Calculated properties

- KYO2 (P63/mmc): r²SCAN+D3(BJ)-ATM calculated smallest valence-to-conduction band gap at the same k-point 4.897 eV
- Mg2Cu3S4Te (R3m), -1.5% uniaxial strain along [0001]: DFT-HSE06 average DOS within approximately ±0.2 eV of the Fermi level 0.523 states/eV per atom, elastic strain energy 1.173 meV atom⁻¹, uniaxial stress (tension positive) -1.029 GPa
- ordered ZrS$_{1.5}$Se$_{0.5}$ (C2/m): DFT (LDA) calculated smallest valence-to-conduction band gap at the same k-point 0.665 eV
- ordered Hg$_{0.5}$Zn$_{0.5}$S (R3m): DFT-HSE06 calculated smallest valence-to-conduction band gap at the same k-point 1.218 eV
- hexagonal molybdenum phosphide, ε$_{biax}$ = +2% in the (11$\bar{2}$0) plane: DFT-HSE06 (remark: without LO-TO splitting) ω$_{max}$(Γ) 407 cm-1; vs observed: unstrained MoP (P-6m2): highest zone-centre phonon 409 cm⁻¹ (single crystal, Raman at room temperature)
- HfZrTiTe$_{6}$ (P3m1): DFT (LDA) (remark: doubtful: it includes the strain energy of another functional's geometry) formation energy -0.78 eV per atom
- Co$_{3}$Pt (Pm$\bar{3}$m): AM05 magnetization M 1.39 μ_B/atom
- TaRe (Pm-3m): DFT-PBEsol B$_{0}$ 306 GPa
- KAuH$_{2}$ (R$\bar{3}$m): r²SCAN+D3(BJ) average volume per atom 20.7 Å3/atom
- MgCaSe2 (R3m): mBJ calculated smallest valence-to-conduction band gap at the same k-point 3.995 eV
- ordered Mg$_{0.5}$Zn$_{0.5}$Se$_{0.5}$Te$_{0.5}$ (R3m), ε$_{biax}$ = +1.6% in the (0001) plane: DFT-r2SCAN lattice parameter along the a axis 4.343 Å, c 20.67 Å, density 4.371 g/cm³, mean distance to the closest neighbouring atom 2.554 Å, minimum first-shell distance around Mg 2.609 Å, maximum first-shell bond length around magnesium 2.813 Å
- TmAgSe$_{2}$ (P$\bar{4}$2$_{1}$m): MACE-MPA-0 (machine-learned potential) VRH shear modulus G 26.89 GPa, Hill-averaged Young's modulus 68.17 GPa, elastic stiffness c11 80.29 GPa, elastic stiffness c12 34.80 GPa, elastic stiffness c13 33.82 GPa, elastic stiffness c33 74.99 GPa
- Ni$_{5}$Al (Cmmm), -1.5% uniaxial strain parallel to [001]: MS-B86bl magnetization M 0.34 μ_B/atom
- ordered In$_{0.75}$Ga$_{0.25}$Te$_{0.5}$Se$_{0.25}$S$_{0.25}$ (Cm), shear strain of +6.75% between the [001] and [010] directions: DD-RSH-CAM calculated smallest valence-to-conduction band gap at the same k-point 1.451 eV
- ordered Sc$_{0.2}$Al$_{0.8}$N (I$\bar{4}$m2): PET-OMat-S+D3(BJ) (machine-learned potential) (remark: without LO-TO splitting) ω$_{max}$(Γ) 812 cm-1
- Cu$_{2}$TeBr$_{6}$ (R$\bar{3}$), +1.2% uniaxial strain parallel to [1$\bar{1}$00]: optPBE-vdW elastic strain energy 0.327 meV atom⁻¹, uniaxial stress (tension positive) 0.315 GPa
- BaMgAuGa$_{2}$ (Imm2): vdW-DF2 average volume per atom 26.9 Å3/atom
- Ni$_{2}$CuMg$_{3}$ (P$\bar{3}$m1): DFT-r2SCAN density 4.956 g/cm³, mean distance to the closest neighbouring atom 2.622 Å, lattice parameter along the a axis 4.311 Å, c 5.284 Å, average Mg-site bond length (first coordination sphere) 2.780 Å
- ordered GaAs$_{0.75}$P$_{0.25}$ (Amm2): DFT-HSE06 highest Γ-point phonon frequency of the simulation cell 363.9 cm-1, GaAs–GaP mixing energy (P42/mnm endmembers as reference) 5.961 meV atom⁻¹
- Ga$_{2}$AlAs$_{2}$P (Cm): DFT-r2SCAN harmonic mean of the directional hole effective masses 0.261 mₑ, highest Γ-point phonon frequency of the simulation cell 427.4 cm-1, Ga$_{2}$AlP$_{3}$–Ga$_{2}$AlAs$_{3}$ mixing energy (Cmc21 endmembers as reference) 6.197 meV atom⁻¹
- ordered Mg$_{0.6}$Zn$_{0.4}$Se (R$\bar{3}$m): DFT-r2SCAN formation energy -1.07 eV per atom
- SrAl2O4 (C2), -0.75% biaxial strain in the (010) plane: DFT-HSE06 calculated band gap 5.95 eV; vs observed: unstrained SrAl2O4 (P21): optical gap 6.5 eV (onset of fundamental absorption in VUV spectra)
- LaAuZnP2 (P3m1), on the lattice of LaAuZnAs2: AM05 average DOS within approximately ±0.2 eV of the Fermi level 0.040 states/eV per atom
- RbGeSbBr6 (P312), +2% uniaxial strain along [0001], other dimensions held: DFT-PBEsol elastic strain energy 0.439 meV atom⁻¹, uniaxial stress (tension positive) 0.186 GPa